Simulation summary

formula & space group & system & functional & V/N [Å³ per atom] & measured \\
\hline
NbFe2In intermetallic & Fm-3m, cubic & - & DFT (r2SCAN) & 14.1 & - \\
In5GaP4Sb2 & P3m1, trigonal & - & DFT (r2SCAN) & 27.8 & - \\
GaBP2 & P-4m2, tetragonal & - & DFT (LDA) & 15.4 & - \\
SiC & P-6m2, hexagonal & - & rev-vdW-DF2 & 13.8 & SiC (R3m): volume = 10.35 Å³/atom (diffraction) \\
ZrTi2Pt3Si3 (zirconium titanium platinum silicide) & P3m1, trigonal & - & DFT (r2SCAN) & 17.6 & - \\
LiVPtZn intermetallic & F-43m, cubic & - & DFT (PBEsol) & 13.1 & - \\
YCoH6 & R-3m & - & DFT (PBEsol) & 7.0 & - \\
TaVSn2 intermetallic & I4mm, tetragonal & external pressure of 3 GPa & r²SCAN+rVV10+SOC & 20.0 & - \\